Calculated properties

Q: What does PBEsol give for trigonal AlBN₂ (P3m1)?
A: The mh* (harmonic average over directions) is 1.052 m_0.

Task: estimate the EAM (force field) result for orthorhombic NiPdPtFe (Pmmm) (+2.4% equibiaxial strain in (010)).
Answer: E_strain 7.172 meV/atom and mean in-plane stress σ∥ (positive = tensile) 3.491 GPa

Q: What does GFN1-xTB (tight binding) give for CuPt-ordered In₀.₅Ga₀.₅P (R3m) (1 GPa)?
A: The mean atomic volume is 23.8 Å^3/atom.

In the lab, Mg2Si (Fm-3m) shows a volume of 21.34 Å³/atom (diffraction).
Task: estimate the PET-OMAD-S (machine-learned potential) result for cubic magnesium silicide (Fm-3m).
Answer: mean atomic volume 21.1 Å^3/atom

Task: estimate the PBE result for orthorhombic Ti₂HfBa₃O₉ (Pmm2) (uniaxially strained by +1.6% along [010], zero transverse strain).
Answer: average electron effective mass 0.84 m_0

Task: estimate the PBE+D3(BJ) result for hexagonal AlB₃N₄ (P-6m2).
Answer: cell parameter a 2.710 angstrom, D_calc 2.248 g/cm^3, mean NN distance 1.564 angstrom, minimum distance from Al to its nearest neighbors 1.564 angstrom and longest Al bond length in the first coordination shell 1.564 angstrom

Task: estimate the PBEsol result for IrNi (R-3m).
Answer: average DOS within approximately ±0.4 eV of the Fermi level 1.528 states/eV per atom

Q: What does PBE give for rhombohedral NbTaK₂O₆ (R3m) (+1.5% equibiaxial strain in (0001))?
A: The average electron effective mass is 0.79 m_0.

Task: estimate the MACE-MPA-0 (machine-learned potential) result for tetragonal Bi₂PbTe₄ (I-4m2) (3 GPa).
Answer: mean atomic volume 34.3 Å^3/atom

Q: What does vdW-DF-cx give for C14 Mn₂Zr (P6₃/mmc) (NM calculation)?
A: The mean atomic volume is 13.8 Å^3/atom.

Q: What does PBEsol give for monoclinic Ge₅Si₉ (C2) (+0.8% equibiaxial strain in (001))?
A: The calculated band gap is 0.45 eV.

Q: What does r2SCAN give for Zr3Ta2Si3 (P63/mcm)?
A: The average DOS within approximately ±0.4 eV of the Fermi level is 0.500 states/eV per atom.

Q: What does PET-MAD-S 1.6 (machine-learned potential) give for MAX-phase GaTa₂C (under uniaxial strain of +1% in the [0001] direction)?
A: The mean atomic volume is 14.2 Å^3/atom.

Q: What does PET-OMat-S (machine-learned potential) give for trigonal WTa₂C₃ (P-3m1)?
A: The formation enthalpy is -0.33 eV atom⁻¹.

Task: estimate the LDA result for C15 CaAl2 (Fd-3m) (+2% biaxial strain in the (001) plane).
Answer: average DOS within approximately ±0.2 eV of the Fermi level 0.470 states/eV per atom, E_strain 7.147 meV/atom and mean in-plane stress σ∥ (positive = tensile) 2.685 GPa

Task: estimate the PBE result for hexagonal diplatinum silicide (P-62m).
Answer: average DOS within approximately ±0.2 eV of the Fermi level 0.200 states/eV per atom

Q: What does SevenNet-l3i5 (machine-learned potential) give for cubic Al₃YN₄ (P-43m)?
A: The mean atomic volume is 12.6 Å^3/atom.

Task: estimate the PBEsol result for trigonal Pd₂Co₂SiGe (P3m1) (under uniaxial strain of -0.75% in the [0001] direction).
Answer: cell parameter a 4.017 angstrom, c-axis length 5.457 angstrom, D_calc 9.392 g/cm^3, mean NN distance 2.390 angstrom, minimum distance from Si to its nearest neighbors 2.320 angstrom and longest Si bond length in the first coordination shell 2.320 angstrom

Task: estimate the r2SCAN result for trigonal SnPdAg₂ (P3m1) (8 GPa).
Answer: average DOS within approximately ±0.4 eV of the Fermi level 0.330 states/eV per atom

Task: estimate the PET-OMAD-S (machine-learned potential) result for TaNbC2 (Pm).
Answer: Voigt–Reuss–Hill shear modulus 120.0 GPa, VRH Young's modulus 312.9 GPa, Poisson's ratio νH in the Hill approximation 0.304, polycrystalline longitudinal sound velocity 6.423 km s⁻¹, speed of sound (shear waves, polycrystal) 3.411 km s⁻¹ and Debye temperature from elastic wave velocities 495.9 K

Q: What does PBEsol give for tetragonal W₂TeO₉ (P4/mmm) (+2% equibiaxial strain in (001), other strain components zero)?
A: The calculated band gap is 0.00 eV.

Q: What does r2SCAN give for hexagonal CuCaP (P6₃/mmc)?
A: The mean atomic volume is 18.4 Å^3/atom.

Task: estimate the PET-OMat-S (machine-learned potential) result for trigonal GaTaSi (P3₂12).
Answer: formation enthalpy -0.26 eV atom⁻¹

Q: What does WC give for tetragonal molybdenum monoarsenide (I4₁md)?
A: The calculated band gap is 0.00 eV.

Q: What does PBEsol give for orthorhombic AlGaAsSb (Pmm2)?
A: The cell parameter a is 4.179 angstrom, the unit-cell parameter b is 4.179 angstrom, the c-axis length is 5.913 angstrom, the D_calc is 4.718 g/cm^3 and the mean NN distance is 2.526 angstrom.

Task: estimate the rSCAN result for Cd2Hg3ZnTe6 (P3m1) (P3m1 order with 20% unlike pairs) (remark: doubtful: the gap is so narrow that the bands may be crossed or inverted).
Answer: calculated band gap 0.06 eV

Task: estimate the PBE result for V2IrIn3 (P63/mmc).
Answer: mean atomic volume 19.5 Å^3/atom

Q: What does PBEsol give for monoclinic InSc₂YN₄ (P2/m) (applied [100]–[010] shear of +1.5%)?
A: The mean NN distance is 2.268 angstrom, the minimum distance from N to its nearest neighbors is 2.232 angstrom and the longest N bond length in the first coordination shell is 2.397 angstrom.

Q: What does RPBE give for rhombohedral SnAlCu₅Ag (R3m)?
A: The formation enthalpy is 0.00 eV atom⁻¹.

Task: estimate the GFN1-xTB (tight binding) result for monoclinic Bi₃SbTe₆ (Pm) (+1.5% equibiaxial strain in (001)).
Answer: mean atomic volume 30.6 Å^3/atom

Task: estimate the r2SCAN result for hexagonal Mn₃Sr₂Ba₂F₁₄ (P-62m).
Answer: magnetization M 0.24 μB per atom

Q: What does PBE give for monoclinic SnSi₃C₂Ge₂ (Cm) (remark: doubtful: it includes the strain energy of another functional's geometry)?
A: The formation enthalpy is 0.37 eV atom⁻¹.